Simulation summary

When In₄As₃Sb [Cm, No. 8] is calculated with PET-OMAD-S (machine-learned potential), the atomic volume is 29.8 A^3/atom.

We ran PBE0@PBE on Hf₃ZrO₈ [Amm2, No. 38] (ε_biax = +1.6% in the (100) plane, all other strains zero) and found that its calculated smallest valence-to-conduction band gap at the same k-point is 7.165 eV.

We ran PBEsol on MgZnO₂ [P3m1, No. 156] and found that its formation energy is -2.06 eV/atom.

When cubic cesium lead bromide [Pm3̄m, No. 221] (uniaxial strain ε = -1.2% along [110]) is calculated with rSCAN, the m_e* is 0.24 mₑ.

When BiIn₂GaO₆ [R3, No. 146] is calculated with vdW-DF, the atomic volume is 13.8 A^3/atom.

When L21 AuAgZn₂ (biaxial ε_∥ = +2.4%, (001) plane) is calculated with PBEsol, the calculated band gap E_g is 0.00 eV.

We ran rev-vdW-DF2 on alabandite (manganese sulfide) (biaxial ε_∥ = +1.2%, (001) plane) (remark: not the ground state) and found that its DOS within ~0.2 eV of E_F is 0.603 states/eV per atom, its mean carrier speed at the Fermi energy is 5.372 10⁵ m/s, its DOS spin polarization near E_F is -16.54 %, its maximum spin magnetic moment on a single atom is 3.955 Bohr magnetons, its energy relative to the unstrained structure is 2.310 meV per atom and its average in-plane stress (σ_xx + σ_yy)/2 (tensile > 0) is 2.058 GPa. Experiment gives unstrained MnS (α, Fm-3m) an ordered moment of 5 μB (for Mn, low temperature, neutron diffraction).

We ran PBEsol on MnCoPd₃Pt₃ [P4̄m2, No. 115] (lattice parameters set to MnCoPd₃Ni₃ values) and found that its mean nearest-neighbour (NN) spacing is 2.595 Å and its average distance from the Pt site to its 12 nearest neighbors is 2.602 Å.

When HfVO₄ [Pmn2₁, No. 31] is calculated with PBEsol, the atomic volume is 12.5 A^3/atom.

We ran PET-OMat-S (machine-learned potential) on CdIn₂S₄ (cadmium indium sulfide) [Aem2, No. 39] and found that its formation energy is -0.59 eV/atom.

When CdZnTe₂ [P4̄m2, No. 115] is calculated with B3LYP, the calculated smallest valence-to-conduction band gap at the same k-point is 2.093 eV.

When In4Al3P7 [R3m] is calculated with PET-MAD-S 1.6 (machine-learned potential), the formation energy is -0.50 eV/atom.

When TiTa [Cmmm] (+3% biaxial strain in the (001) plane, other dimensions held) is calculated with PBE, the DOS within ~0.2 eV of E_F is 1.855 states/eV per atom and the mean carrier speed at the Fermi energy is 3.394 10⁵ m/s.

When TiSi5N8 [F-43m] is calculated with GFN1-xTB (tight binding), the frequency of the lowest Γ-point optical mode (negative values denote imaginary frequencies) is 225.8 cm^-1.

When Bi2AlFeO6 [R3] (-1.5% uniaxial strain along [0001]) is calculated with PBEsol (remark: not the ground state), the mean strain normal to the load axis is 0.239 %.

When HgTe (mercury telluride) [F4̄3m, No. 216] is calculated with PBE (remark: doubtful), the atomic volume is 36.9 A^3/atom. Experiment gives it a volume of 33.70 Å³/atom (diffraction).

We ran vdW-DF2 on cubic cesium lead chloride and found that its bulk modulus B is 26 GPa. Measurements on CsPbCl3 (Pm-3m) find a bulk modulus of 20.5 GPa (cubic perovskite, single crystal, 323 K, adiabatic, Hill average from single-crystal elastic constants, ultrasonic pulse).

We ran PW91 on Hf₂WTiO₈ [Pm, No. 6] (biaxial ε_∥ = -0.8%, (001) plane) and found that its net magnetic moment μ is 0.06 μB/atom.

When Mn₂VP₂O₉ [I4cm, No. 108] is calculated with PBE+U, the maximum spin magnetic moment on a single atom is 4.620 Bohr magnetons.

When PbF2 [P42/mnm] (at 2.5 GPa) is calculated with GLLB-SC, the calculated smallest valence-to-conduction band gap at the same k-point is 6.369 eV. As measured, PbF2 (cubic, Fm-3m) at ambient pressure has a band gap of 5.0 eV.

When 1T-vanadium ditelluride is calculated with LDA, the DOS within ~0.2 eV of E_F is 0.877 states/eV per atom and the maximum spin magnetic moment on a single atom is 0.000 Bohr magnetons.

When Cd4AgGaO6 [P2/m] is calculated with PBE, the atomic volume is 12.9 A^3/atom.

We ran HSE06@PBE on Cs6OBr4 [R-3c] (on the lattice of Cs6OCl4) and found that its calculated band gap E_g is 3.32 eV.

We ran SevenNet-0+D3(BJ) (machine-learned potential) on Ba₂ZrTiO₆ [P4/mmm, No. 123] (biaxial ε_∥ = -3%, (110) plane) and found that its energy relative to the unstrained structure is 28.63 meV per atom and its average in-plane stress (σ_xx + σ_yy)/2 (tensile > 0) is -11.57 GPa.

We ran rSCAN on TaMoS3Se [P3m1] (+1% biaxial strain in the (0001) plane) and found that its DOS within ~0.2 eV of E_F is 0.427 states/eV per atom.

We ran PBE on Sr₂InTaO₆ [C2/m, No. 12] and found that its unit-cell parameter a is 10.02 Å, its b-axis length is 5.808 Å, its c-axis lattice parameter is 5.837 Å, its crystal density is 6.792 g/cm³, its mean nearest-neighbour (NN) spacing is 2.123 Å and its conventional unit-cell parameter β is 125.3 °.

When Hf₂Ti₃N₅ [R3̄m, No. 166] is calculated with MACE-MPA-0 (machine-learned potential), the atomic volume is 10.5 A^3/atom.

We ran PBEsol on CsCl-type rubidium bromide (uniaxial strain ε = +2.25% along [110]) and found that its frequency of the lowest Γ-point optical mode (negative values denote imaginary frequencies) is 64.49 cm^-1.

We ran PBE on Cd3Cu3P4 [P-42m] and found that its crystal density is 5.461 g/cm³, its mean nearest-neighbour (NN) spacing is 2.464 Å, its unit-cell parameter a is 5.856 Å, its c-axis lattice parameter is 5.780 Å and its average distance from the Cu site to its 4 nearest neighbors is 2.362 Å.

We ran PBEsol on CuNi3 [Pm-3m] (at 4 GPa) and found that its mean carrier speed at the Fermi energy is 2.704 10⁵ m/s and its maximum spin magnetic moment on a single atom is 0.481 Bohr magnetons.

We ran r²SCAN on hematite (ferric oxide) and found that its net magnetic moment μ is 0.00 μB/atom. In the lab, Fe2O3 (R-3c) shows a saturation moment per atom of 0.002 μB (α (hematite), in a saturating field, along perpendicular to [111], weak ferromagnetic moment of canted antiferromagnet).

When Au4Co5Sn3 [P3m1] is calculated with SevenNet-l3i5 (machine-learned potential), the elastic stiffness constant C11 is 124.9 GPa, the elastic stiffness constant C12 is 208.3 GPa, the elastic stiffness constant C13 is 72.99 GPa, the elastic stiffness constant C33 is 42.22 GPa and the elastic stiffness constant C44 is -1.01 GPa.